ScHfMo4 (F-43m) was studied in WC, where its average DOS within approximately ±0.2 eV of the Fermi level equals 0.736 states/eV per atom.
Within r2SCAN meta-GGA, Hf6NiGe2 (P-62m) (+1% uniaxial strain along [0001]) is found to have an average DOS within approximately ±0.2 eV of the Fermi level of 0.850 states/eV per atom, an E_strain of 0.550 meV/atom and a uniaxial tensile stress (negative in compression) of 0.794 GPa.
NiAgAl4 (P4/mmm) was studied in OFR2, where its average DOS within approximately ±0.2 eV of the Fermi level equals 0.362 states/eV per atom.
Within r2SCAN meta-GGA, HfAgZn4 (P4/mmm) is found to have an average DOS within approximately ±0.2 eV of the Fermi level of 0.334 states/eV per atom, a ħω_p (directional average) of 5.764 eV, an ω_p (basal plane) of 6.385 eV, a c-axis unscreened plasma energy of 4.257 eV, a directionally averaged resistivity–mean free path product of 12.05 10⁻¹⁶ Ω m² and a basal-plane ρλ of 9.829 10⁻¹⁶ Ω m².
Within SOGGA, MgTi2Pd3 (P4/mmm) is found to have an average DOS within approximately ±0.2 eV of the Fermi level of 0.995 states/eV per atom.
FeSi (Pm-3m) (at 9 GPa) was studied in DFT (PBEsol), where its average DOS within approximately ±0.2 eV of the Fermi level equals 0.364 states/eV per atom, its Fermi velocity averaged over the Fermi surface equals 1.988 10⁵ m/s, its Hill shear modulus equals 145.2 GPa, its VRH Young's modulus equals 375.4 GPa, its c11 equals 523.4 GPa and its c12 equals 190.2 GPa. Experimentally, FeSi (P213) at ambient pressure has a shear modulus of 116.5 GPa (ultrasonic interferometry with synchrotron X-rays) and a Young's modulus of 312 GPa (polycrystal, 273 K, flexural resonance).
Within DFT (PBEsol), cubic scandium mononitride (uniaxial strain ∥ [111]: +4.5%) is found to have an average DOS within approximately ±0.2 eV of the Fermi level of 0.033 states/eV per atom, an E_strain of 27.82 meV/atom and a uniaxial tensile stress (negative in compression) of 18.06 GPa.
Within r2SCAN meta-GGA, Pt2Mo-type VNi2 (-0.8% equibiaxial strain in (001)) is found to have an average DOS within approximately ±0.2 eV of the Fermi level of 0.792 states/eV per atom, a Fermi velocity averaged over the Fermi surface of 3.706 10⁵ m/s, an E_strain of 1.972 meV/atom and an average in-plane stress (tensile positive) of -3.710 GPa.
Within DFT (PBEsol), Ni5Ag (P4/mmm) is found to have an average DOS within approximately ±0.2 eV of the Fermi level of 1.504 states/eV per atom, a spin polarization near the Fermi level of -75.52 % and a largest on-site spin moment of 0.675 μ_B.
Within OFR2, Mg2B (P-3m1) is found to have an average DOS within approximately ±0.2 eV of the Fermi level of 0.286 states/eV per atom.
In3NAsSb (P3m1) (uniaxial strain ∥ [1-100]: -1%) was studied in MS2, where its average DOS within approximately ±0.2 eV of the Fermi level equals 0.170 states/eV per atom.
Cu2MnGeSe3Te (Cm) was studied in DFT (PBEsol), where its average DOS within approximately ±0.2 eV of the Fermi level equals 0.235 states/eV per atom, its spin polarization near the Fermi level equals 8.58 % and its largest on-site spin moment equals 3.998 μ_B.
Within mBEEF, RhCu2Al3 (P-3m1) is found to have an average DOS within approximately ±0.2 eV of the Fermi level of 0.222 states/eV per atom.
Within r2SCAN+SOC, Fr2ZnF5 (P4/mmm) (+1% uniaxial strain along [110]) (remark: doubtful: the average over energy may be far from the value at the Fermi level itself, and can even change the other way) is found to have an average DOS within approximately ±0.2 eV of the Fermi level of 0.885 states/eV per atom.
LaNiIn2Si (Imm2) was studied in HISS, where its average DOS within approximately ±0.2 eV of the Fermi level equals 0.189 states/eV per atom.
Ba2Zn2SiAl (P-6m2) (with the lattice vectors of Ba2Zn2SiSn) was studied in PBEsol+D3, where its average DOS within approximately ±0.2 eV of the Fermi level equals 0.634 states/eV per atom.
cobalt monoboride (P-6m2) (with the lattice vectors of RuB) was studied in r2SCAN meta-GGA, where its average DOS within approximately ±0.2 eV of the Fermi level equals 0.491 states/eV per atom, its Fermi velocity averaged over the Fermi surface equals 4.618 10⁵ m/s, its spin polarization near the Fermi level equals -18.87 % and its largest on-site spin moment equals 1.198 μ_B.
Within DFT-LDA, MnCo2Pb3 (Cmmm) (with the lattice vectors of MnCo2Sn3) is found to have an average DOS within approximately ±0.2 eV of the Fermi level of 0.793 states/eV per atom, a spin polarization near the Fermi level of -13.27 % and a largest on-site spin moment of 2.596 μ_B.
Within DFT (PBEsol), Sc3TiSn2N2 (P3m1) is found to have an average DOS within approximately ±0.2 eV of the Fermi level of 0.386 states/eV per atom, a Hill shear modulus of 83.96 GPa, a VRH Young's modulus of 206.2 GPa, a c11 of 241.2 GPa, a c12 of 78.07 GPa and a c13 of 62.16 GPa.
Sr2Pd2Ag (Immm) (+0.75% shear deformation between [010] and [100]) was studied in TPSS, where its average DOS within approximately ±0.2 eV of the Fermi level equals 0.337 states/eV per atom.
Within AM05, La2NiGa (R3m) is found to have an average DOS within approximately ±0.2 eV of the Fermi level of 0.941 states/eV per atom and a Fermi velocity averaged over the Fermi surface of 2.825 10⁵ m/s.
Within r2SCAN meta-GGA, Rb2NaBeF6 (Fm-3m) (remark: doubtful: the average over energy may be far from the value at the Fermi level itself, and can even change the other way) is found to have an average DOS within approximately ±0.2 eV of the Fermi level of 1.387 states/eV per atom.
Within DFT (PBEsol), BaRhGa (P4/nmm) is found to have an average DOS within approximately ±0.2 eV of the Fermi level of 0.385 states/eV per atom, a Hill shear modulus of 17.36 GPa, a VRH Young's modulus of 43.21 GPa, a c11 of 91.81 GPa, a c12 of 35.05 GPa and a c13 of 13.82 GPa.
Within rVV10+SOC, L12 MnNi3 (Pm-3m) (-2% uniaxial strain along [110]) is found to have an average DOS within approximately ±0.2 eV of the Fermi level of 1.077 states/eV per atom, a largest on-site spin moment of 3.083 μ_B and a maximum on-site orbital magnetic moment (absolute value) of 0.023 μ_B. When unstrained MnNi3 (Pm-3m) is measured, the ordered moment is 3.2 μB (for Mn, ordered alloy).